Experiment gives FeS2 (Pa-3) a = 5.419 Å (single crystal, single-crystal X-ray diffraction).
Task: estimate the r2SCAN+D3 result for pyrite iron disulfide.
Answer: unit cell dimension a 5.375 angstrom

Q: What does mTASK give for tetragonal KAg2SbS4 [I-42m] (structure relaxed with r2SCAN+rVV10)?
A: The computed Eg^dir is 1.80 eV.

Q: What does r2SCAN+D4 give for wurtzite-stannite Li2CdGeS4?
A: The ΔHf is -1.01 eV atom⁻¹.

Task: estimate the DFT (PBEsol) result for H3PO4 [P21/c].
Answer: unit cell dimension a 5.931 angstrom, b-axis length 4.719 angstrom, lattice parameter c 12.097 angstrom and angle β between lattice vectors a and c 97.67 deg

As measured, HgTe (zinc blende, F-43m) has a highest zone-centre phonon of 116 cm⁻¹ (film, 1.5 K, resonant Raman scattering).
Q: What does vdW-DF3-opt2 give for HgTe [F-43m] (remark: without LO-TO splitting)?
A: The top zone-centre optical mode is 104 cm^-1.

When BiSeI (Pnma) is measured, the band gap is 1.32 eV (SbSI type).
Task: estimate the r2SCAN0 result for orthorhombic bismuth selenoiodide [Pnma] (structure relaxed with r2SCAN+rVV10).
Answer: computed energy gap 2.99 eV

As measured, LaPO4 (P21/c) has a volume of 12.79 Å³/atom (diffraction).
Task: estimate the DFT (r2SCAN) result for LaPO4 [P21/c].
Answer: V/N 12.9 Å³ per atom

Measurements on Al2O3 (R-3c) find a bulk modulus of 253 GPa (corundum, adiabatic).
Q: What does r2SCAN+D3 give for alpha-Al2O3 [R-3c]?
A: The bulk modulus B0 is 261 GPa.

Q: What does RPBE give for cubic perovskite barium iridate?
A: The spin moment at the Ir site is 0.17 μ_B.

Q: What does r2SCANh give for dwornikite (NiSO4·H2O)?
A: The isotropic modulus of rigidity is 34.7 GPa, the orientation-averaged Young's modulus is 89.2 GPa, the ν_iso is 0.286, the elastic constant C11 is 168 GPa, the elastic constant C12 is 72.4 GPa and the elastic constant C13 is 40.7 GPa.

In experiments on ZrO2 (tetragonal, P42/nmc), the smallest direct gap is 5.87 eV (film, nanostructure, 5 nm layers in Al2O3 nanolaminate, Al2O3 absorption subtracted, optical transmission and reflection).
Q: What does hybrid DFT (HSE06) give for tetragonal zirconia?
A: The computed Eg^dir is 5.84 eV.

Q: What does DFT (r2SCAN) give for tetragonal SrAuSi3 [I4mm]?
A: The V/N is 19.4 Å³ per atom.

Task: estimate the DFT (r2SCAN) result for monoclinic zinc tungstate [P2/c].
Answer: elastic constant C33 301 GPa, elastic constant C44 66.9 GPa and elastic constant C66 26.0 GPa

When Mn3Si (Fm-3m) is measured, a = 5.72 Å (cubic AlFe3-type, powder, 300 K, X-ray diffraction).
Q: What does vdW-DF-cx give for Heusler-type trimanganese silicide?
A: The unit cell dimension a is 5.565 angstrom.

Q: What does r2SCAN+D3 give for cubic LaPdBi [F-43m]?
A: The bulk modulus B0 is 80 GPa.

As measured, CuGaTe2 (I-42d) has a formation enthalpy of -168.2 kJ/mol.
Task: estimate the rVV10 result for chalcopyrite copper gallium telluride.
Answer: ΔHf -0.24 eV atom⁻¹

Task: estimate the AM05 result for spinel Sn3N4 [Fd-3m].
Answer: elastic constant C33 264 GPa, elastic constant C44 131 GPa and elastic constant C66 131 GPa

Experimentally, FeCl2 (R-3m) has a formation enthalpy of -341.8 kJ/mol, or -1.181 eV/atom (lawrencite, 298 K).
Q: What does vdW-DF3-opt2 give for lawrencite (ferrous chloride)?
A: The ΔHf is -0.89 eV atom⁻¹.

Experimentally, BeCl2 (Ibam) has a volume of 22.58 Å³/atom (diffraction).
Task: estimate the SCAN result for α-beryllium chloride [Ibam].
Answer: V/N 22.9 Å³ per atom

Experimentally, Ba2MgWO6 (Fm-3m) has a highest zone-centre phonon of 817 cm⁻¹ (ordered perovskite, nu1 mode of WO6 octahedron, Raman).
Task: estimate the PBE+D3 result for double perovskite barium magnesium tungstate [Fm-3m] (remark: without LO-TO splitting).
Answer: top zone-centre optical mode 795 cm^-1

When Bi12TiO20 (I23) is measured, the C44 is 25 GPa (295 K, piezoelectric resonance).
Task: estimate the MS2 result for Bi12TiO20 [I23].
Answer: elastic constant C33 125 GPa, elastic constant C44 26.0 GPa and elastic constant C66 26.0 GPa

In the lab, SnO2 (P42/mnm) shows a highest zone-centre phonon of 776 cm⁻¹ (rutile, single crystal, B2g, Raman).
Task: estimate the HSE06+D3 result for rutile SnO2 [P42/mnm] (remark: without LO-TO splitting).
Answer: top zone-centre optical mode 797 cm^-1

In experiments on LaAlO3 (R-3c), the formation enthalpy is -1801.6 kJ/mol (perovskite, 298 K).
Q: What does r2SCAN+D3 give for rhombohedral lanthanum aluminate [R-3c]?
A: The ΔHf is -3.68 eV atom⁻¹.

As measured, Cr3Ga (Pm-3n) has a formation enthalpy of -47.1 kJ/mol, or -0.122 eV per atom (give or take 0.019, by high-temperature direct synthesis calorimetry).
Task: estimate the B3LYP result for A15 Cr3Ga [Pm-3n].
Answer: ΔHf -0.01 eV atom⁻¹

Q: What does optB88-vdW give for trigonal Pt2Al3 [P-3m1]?
A: The V/N is 16.3 Å³ per atom.

Task: estimate the revPBE result for stibiocolumbite (NbSbO4).
Answer: ε∞ 5.61

As measured, CdP2 (P43212) has a volume of 23.04 Å³/atom (diffraction).
Task: estimate the DFT (LDA) result for β-CdP2 [P43212].
Answer: V/N 22.1 Å³ per atom

Experimentally, ZnSb2O6 (P42/mnm) has a = 4.67, c = 9.26 Å (trirutile).
Q: What does PBE0 give for ZnSb2O6 [P42/mnm]?
A: The unit cell dimension a is 4.681 angstrom and the lattice parameter c is 9.265 angstrom.

In the lab, TmZn (Pm-3m) shows a volume of 21.70 Å³/atom (diffraction).
Q: What does revTPSS give for CsCl-type TmZn?
A: The V/N is 20.8 Å³ per atom.

Task: estimate the r2SCANh result for KInS2 [C2/c].
Answer: unit cell dimension a 11.062 angstrom, b-axis length 11.060 angstrom, lattice parameter c 15.067 angstrom and angle β between lattice vectors a and c 100.94 deg

Task: estimate the r2SCANh result for ErAG (erbium aluminum garnet) (remark: 4f levels left out).
Answer: computed energy gap 6.22 eV

Task: estimate the r2SCAN0 result for BaNd2CuO5 [P4/mbm].
Answer: ΔHf -2.94 eV atom⁻¹